{"compound": "SrAlGeH", "space_group": "P3m1", "method": "PET-OMAD-S (machine-learned potential)", "volume per atom [Å³/atom]": 18.7}
{"compound": "marcasite-type nickel diarsenide", "method": "r²SCAN", "density of states within about 0.2 eV of the Fermi energy [states/eV per atom]": 0.373}
{"compound": "orthorhombic zinc silicon nitride", "space_group": "Pna2₁", "system": "-2% biaxial strain in the (010) plane", "method": "HSE06@PBE", "theoretical min. direct gap [eV]": 5.133}
{"compound": "BaPd₂PAs", "space_group": "P4mm", "method": "r²SCAN", "remark": "doubtful: it includes the strain energy of another functional's geometry", "E_form [eV atom⁻¹]": -0.86}
{"compound": "CrMnO4", "space_group": "Cmmm", "method": "PET-OMat-S (machine-learned potential)", "frequency of the lowest Γ-point optical mode (negative values denote imaginary frequencies) [cm^-1]": 76.85}
{"compound": "ordered In₀.₇₅Al₀.₂₅P", "space_group": "R3m", "experimental value": "In0.75Al0.25P (alloy, P63mc): band gap 2.05 eV (nanostructure, 300 K, cathodoluminescence)", "method": "PBEsol", "theoretical min. direct gap [eV]": 0.992}
{"compound": "BaPbO3", "space_group": "Imma", "system": "-0.5% uniaxial strain along [100]", "experimental value": "unstrained BaPbO3 (Imma): volume 15.44 Å³/atom (diffraction)", "method": "PET-OMAD-S (machine-learned potential)", "volume per atom [Å³/atom]": 15.8}
{"compound": "titanium(IV) oxide(B)", "system": "+1.5% biaxial strain in the (001) plane", "method": "LDA", "strain-induced change in total energy [meV/atom]": 6.079, "average in-plane stress (σ_xx + σ_yy)/2 (tensile > 0) [GPa]": 5.611}
{"compound": "intermetallic Pt₄Pd", "space_group": "R3̄m", "system": "+1.6% biaxial strain in the (0001) plane", "method": "EAM (force field)", "strain-induced change in total energy [meV/atom]": 7.745, "average in-plane stress (σ_xx + σ_yy)/2 (tensile > 0) [GPa]": 4.949}
{"compound": "molybdenum(IV) telluride", "system": "two-dimensional (2D) nanosheet, +1.5% uniaxial strain along a shortest lattice vector", "method": "LDA (VWN)", "remark": "doubtful", "density of states within about 0.2 eV of the Fermi energy [states/eV per atom]": 0.169}
{"compound": "L21 MgNi₂Sn", "experimental value": "volume 14.17 Å³/atom (diffraction)", "method": "r²SCAN", "volume per atom [Å³/atom]": 14.3}
{"compound": "B2 TiAu", "space_group": "Pm-3m", "experimental value": "TiAu (orthorhombic Pmma): ordered moment 0.15 μB (for Ti, neutron diffraction)", "method": "WC", "density of states within about 0.2 eV of the Fermi energy [states/eV per atom]": 1.249, "average Fermi velocity [10⁵ m/s]": 2.749, "spin polarisation near the Fermi level [%]": 25.52, "maximum site-projected spin moment [μB]": 0.782}
{"compound": "KSr₂AsI₂", "space_group": "P6̄m2", "method": "PBEsol", "frequency of the lowest Γ-point optical mode (negative values denote imaginary frequencies) [cm^-1]": 44.40}
{"compound": "beta-TaNO", "space_group": "P2₁/c", "experimental value": "smallest direct gap 2.67 eV (powder, optical)", "method": "HSE06@PBE", "theoretical min. direct gap [eV]": 3.531}
{"compound": "InAl₂As₃ (indium aluminum arsenide)", "space_group": "P3m1", "system": "+2.4% uniaxial strain along [0001]", "method": "LDA", "volume per atom [Å³/atom]": 24.2}
{"compound": "MoCSi", "space_group": "I4mm", "system": "+1% biaxial strain in the (001) plane", "method": "LDA", "density of states within about 0.2 eV of the Fermi energy [states/eV per atom]": 0.717, "average Fermi velocity [10⁵ m/s]": 4.388}
{"compound": "Pd₆GeSi₂", "space_group": "P6̄", "system": "-3% biaxial strain in the (0001) plane", "method": "PBEsol", "volume per atom [Å³/atom]": 14.2}
{"compound": "NaCuS", "space_group": "P4/nmm", "system": "+3% biaxial strain in the (001) plane, other dimensions held", "method": "HSE06", "theoretical band gap E_g [eV]": 1.47}
{"compound": "Cs₂Cr₂Al₂O₇ (cesium chromium aluminum oxide)", "space_group": "Imm2", "method": "PBE+U", "total magnetic moment per atom [Bohr magnetons per atom]": 0.31}
{"compound": "Hf₅SiN₈", "space_group": "I4̄", "method": "PBE", "theoretical min. direct gap [eV]": 1.847}
{"compound": "Ga₅InN₆ (gallium indium nitride)", "space_group": "R3", "method": "MACE-MPA-0 (machine-learned potential)", "E_form [eV atom⁻¹]": -0.42}
{"compound": "ordered GaTe₀.₅Se₀.₅", "space_group": "R3m", "method": "LDA", "shear modulus (VRH average) [GPa]": 17.72, "Hill-averaged Young's modulus [GPa]": 44.47, "C11 [GPa]": 88.93, "C12 [GPa]": 22.26, "C13 [GPa]": 13.56}
{"compound": "Li2HfMoO6", "space_group": "R-3", "method": "LDA", "volume per atom [Å³/atom]": 10.3}
{"compound": "Rb₂MnTe₂ (rubidium manganese telluride)", "space_group": "Ibam", "system": "-2.25% biaxial strain in the (001) plane, other dimensions held", "method": "PBEsol+U", "maximum site-projected spin moment [μB]": 4.491}
{"compound": "ordered ScIn₀.₅Ga₀.₅O₃", "space_group": "R3", "system": "+1.2% uniaxial strain along [11-20]", "method": "PBEsol", "volume per atom [Å³/atom]": 11.4}
{"compound": "ZrSnS2Se2", "space_group": "P3m1", "method": "rev-vdW-DF2", "volume per atom [Å³/atom]": 24.2}
{"compound": "ordered Sn₀.₅Si₀.₅", "space_group": "Pmma", "method": "PBEsol", "density of states within about 0.2 eV of the Fermi energy [states/eV per atom]": 0.152}
{"compound": "Mn₂InP₃ (manganese indium phosphide)", "space_group": "P6̄m2", "system": "at 9 GPa", "method": "PBEsol", "lattice constant a [Å]": 3.580, "unit cell dimension c [Å]": 7.497, "mass density [g/cm³]": 6.337, "average nearest-neighbour interatomic distance [Å]": 2.276, "mean bond length between the In site and its 8 nearest neighbours [Å]": 2.732}
{"compound": "cadmium dichloride", "space_group": "R3̄m", "system": "+1% biaxial strain in the (0001) plane", "experimental value": "unstrained CdCl2 (R-3m): band gap 6.4 eV (single crystal, near-normal-incidence reflectance)", "method": "PW91", "theoretical min. direct gap [eV]": 3.488}
{"compound": "Sr2OI2", "space_group": "Cmmm", "method": "MACE-MPA-0+D3(BJ) (machine-learned potential)", "remark": "without LO-TO splitting", "highest-frequency Γ mode without LO–TO splitting [cm^-1]": 341}
{"compound": "LaLuTa₂O₈ (lanthanum lutetium tantalum oxide)", "space_group": "P2", "method": "HSE06@PBE", "theoretical min. direct gap [eV]": 6.104}
{"compound": "intermetallic Fe₂CoPd", "space_group": "R3m", "method": "RPBE", "density of states within about 0.2 eV of the Fermi energy [states/eV per atom]": 0.782, "average Fermi velocity [10⁵ m/s]": 3.130, "spin polarisation near the Fermi level [%]": -62.65, "maximum site-projected spin moment [μB]": 2.888}